{"compound": "AlB3NP3", "space_group": "Pm", "method": "GFN1-xTB (tight binding)", "remark": "without LO-TO splitting", "highest Γ-point phonon frequency [1/cm]": 806}
{"compound": "chalcopyrite LiGaTe2", "space_group": "I-42d", "method": "PBEsol", "remark": "without LO-TO splitting", "highest Γ-point phonon frequency [1/cm]": 321, "measured": "highest zone-centre phonon 340 cm⁻¹ (Raman and infrared spectra)"}
{"compound": "CdZn4S2Se3", "space_group": "No. 44", "method": "Stillinger-Weber (force field)", "remark": "without LO-TO splitting", "highest Γ-point phonon frequency [1/cm]": 438}
{"compound": "PbTi2SnO6", "space_group": "No. 225", "method": "SevenNet-l3i5 (machine-learned potential)", "remark": "without LO-TO splitting", "highest Γ-point phonon frequency [1/cm]": 788}
{"compound": "Sn3GeSe4", "space_group": "No. 13", "method": "MACE-MPA-0 (machine-learned potential)", "remark": "without LO-TO splitting", "highest Γ-point phonon frequency [1/cm]": 145}
{"compound": "Y3Os2Au", "space_group": "P4/mmm", "method": "SG4", "remark": "without LO-TO splitting", "highest Γ-point phonon frequency [1/cm]": 224}
{"compound": "FeIr4Cd3", "space_group": "No. 123", "method": "HSE06", "remark": "without LO-TO splitting", "highest Γ-point phonon frequency [1/cm]": 233}
{"compound": "RbKCuAs", "space_group": "No. 11", "method": "PET-OMat-S (machine-learned potential)", "remark": "without LO-TO splitting", "highest Γ-point phonon frequency [1/cm]": 261}
{"compound": "CoNiSn2", "space_group": "No. 11", "method": "PBEsol", "remark": "without LO-TO splitting", "highest Γ-point phonon frequency [1/cm]": 244}
{"compound": "coronene (C24H12)", "system": "pressure: 2 GPa", "method": "rVV10", "remark": "doubtful: the cell may not be fully relaxed; without LO-TO splitting", "highest Γ-point phonon frequency [1/cm]": 3167}
{"compound": "Sr2NiH4", "space_group": "I4/mmm", "method": "SevenNet-l3i5+D3(BJ) (machine-learned potential)", "remark": "without LO-TO splitting", "highest Γ-point phonon frequency [1/cm]": 1831}
{"compound": "MgHg2Se3", "space_group": "Cc", "method": "SevenNet-0 (machine-learned potential)", "remark": "without LO-TO splitting", "highest Γ-point phonon frequency [1/cm]": 255}
{"compound": "Ru3In2B2", "space_group": "No. 65", "method": "PBEsol", "remark": "without LO-TO splitting", "highest Γ-point phonon frequency [1/cm]": 802}
{"compound": "Ag4SnTe4", "space_group": "I-42m", "method": "PET-OMat-S (machine-learned potential)", "remark": "without LO-TO splitting", "highest Γ-point phonon frequency [1/cm]": 137}
{"compound": "Cd5Hg2Te7", "space_group": "R3m", "method": "PET-MAD-S 1.6 (machine-learned potential)", "remark": "without LO-TO splitting", "highest Γ-point phonon frequency [1/cm]": 155}
{"compound": "Mn2FeIr2CoGa2", "space_group": "No. 115", "method": "MACE-MPA-0 (machine-learned potential)", "remark": "without LO-TO splitting", "highest Γ-point phonon frequency [1/cm]": 244}